Simulation summary

1. perovskite CaPdH<sub>3</sub> in Pm-3m, No. 221: DFT (r2SCAN) average volume per atom 10 Å³ per atom
2. Na<sub>2</sub>ZrMo<sub>3</sub>O<sub>12</sub> in C2/c, No. 15: DFT (r2SCAN) average volume per atom 12 Å³ per atom; vs experimental value: volume 12.60 Å³/atom (diffraction)
3. SmRh<sub>6</sub>Ge<sub>4</sub> in P-6m2, No. 187: DFT (r2SCAN) average volume per atom 15 Å³ per atom
4. Ca<sub>2</sub>Rh<sub>5</sub>InGa<sub>2</sub> in P4/mbm, No. 127: DFT (r2SCAN) average volume per atom 17 Å³ per atom
5. YMg<sub>2</sub>Pd<sub>9</sub> in R-3m, No. 166: DFT (r2SCAN) average volume per atom 17 Å³ per atom
6. Y3Sc in Pmm2: DFT (r2SCAN) average volume per atom 31 Å³ per atom
7. Na<sub>7</sub>PaO<sub>6</sub> in R3, No. 146: DFT (r2SCAN) average volume per atom 14 Å³ per atom
8. YAgGa<sub>3</sub> in I4mm, No. 107: DFT (r2SCAN) average volume per atom 19 Å³ per atom
9. WCo<sub>5</sub>Ga<sub>4</sub> in P4/mmm, No. 123: DFT (r2SCAN) average volume per atom 12 Å³ per atom
10. Ba<sub>2</sub>MgAl<sub>2</sub>As<sub>4</sub> in C2/m, No. 12: r²SCAN+rVV10 average volume per atom 25 Å³ per atom
11. Ba<sub>2</sub>SrB<sub>6</sub>O<sub>12</sub> in R-3c, No. 167: DFT (r2SCAN) average volume per atom 13 Å³ per atom
12. Ag<sub>2</sub>TaNbO<sub>6</sub> in P4/mmm, No. 123: DFT (r2SCAN) average volume per atom 12 Å³ per atom
13. C<sub>12</sub>H<sub>16</sub>CuN<sub>4</sub>O<sub>4</sub> in P2<sub>1</sub>/c, No. 14: r²SCAN+rVV10 average volume per atom 9 Å³ per atom
14. PuPd<sub>5</sub>Al<sub>2</sub> in I4/mmm, No. 139: DFT (r2SCAN) average volume per atom 16 Å³ per atom
15. TaS<sub>2</sub> in Fmm2, No. 42: r²SCAN+rVV10 average volume per atom 20 Å³ per atom; vs experimental value: TaS2 (P63/mmc): volume 19.18 Å³/atom (diffraction)
16. Nb<sub>3</sub>PN in Cmcm, No. 63: DFT (r2SCAN) average volume per atom 14 Å³ per atom
17. HfNb<sub>2</sub>Si<sub>2</sub> in P4/mbm, No. 127: DFT (r2SCAN) average volume per atom 16 Å³ per atom
18. Na3Bi2NpS6 in C2/m: DFT (r2SCAN) average volume per atom 24 Å³ per atom
19. Sr3Ir2Ge4 in C2/m: DFT (r2SCAN) average volume per atom 23 Å³ per atom
20. Ca3Zn2Ga in P-3m1: DFT (r2SCAN) average volume per atom 24 Å³ per atom
21. Sc<sub>6</sub>NiSe<sub>2</sub> in P-62m, No. 189: DFT (r2SCAN) average volume per atom 20 Å³ per atom
22. BaAg<sub>2</sub>CuF<sub>8</sub> in I-4, No. 82: DFT (r2SCAN) average volume per atom 14 Å³ per atom
23. C<sub>2</sub>H<sub>8</sub>AsNO<sub>6</sub> in P2<sub>1</sub>/c, No. 14: r²SCAN+rVV10 average volume per atom 9 Å³ per atom; vs experimental value: volume 9.17 Å³/atom (293 K, diffraction)
24. Ba<sub>2</sub>AuO<sub>3</sub> in Cmcm, No. 63: DFT (r2SCAN) average volume per atom 19 Å³ per atom